KScCo2O6 (P4/mmm) by PBEsol → volume 10 Å³ per atom
SiO₂ (P6₂22, no. 180), under biaxial strain of -1.5% in the (101̄0) plane by MACE-MPA-0 (machine-learned potential) → volume 14 Å³ per atom; vs lab value: unstrained SiO2 (P6222): volume = 13.23 Å³/atom (diffraction)
L12 Cu₃Au by MACE-MPA-0 (machine-learned potential) → volume 14 Å³ per atom; vs lab value: volume = 13.08 Å³/atom (diffraction)
BaBrI (P3m1) by rev-vdW-DF2 → volume 46 Å³ per atom
ordered Na₁.₅Li₀.₅ZnS₂ (Imm2, no. 44), at a pressure of 5 GPa by RPBE → volume 19 Å³ per atom
Ca₃Au₈ (Im3̄m, no. 229) by r2SCAN → volume 22 Å³ per atom
InCuO (P4̄2m, no. 111) by MACE-MPA-0 (machine-learned potential) → volume 18 Å³ per atom
ScInYN₃ (P3̄m1, no. 164) by PBE → volume 13 Å³ per atom
InAg₃ (Fm3̄m, no. 225) by PET-MAD-S 1.6 (machine-learned potential) → volume 19 Å³ per atom; vs lab value: InAg3 (Pm-3m): volume = 17.79 Å³/atom (diffraction)
Cu2NiO4 (Imma), -1% biaxial strain in the (001) plane by PBE → volume 10 Å³ per atom
PbMgSSe (Pm, no. 6), at a pressure of 2 GPa by rev-vdW-DF2 → volume 24 Å³ per atom
TaMoN₂ (Pmm2, no. 25) by PBE → volume 11 Å³ per atom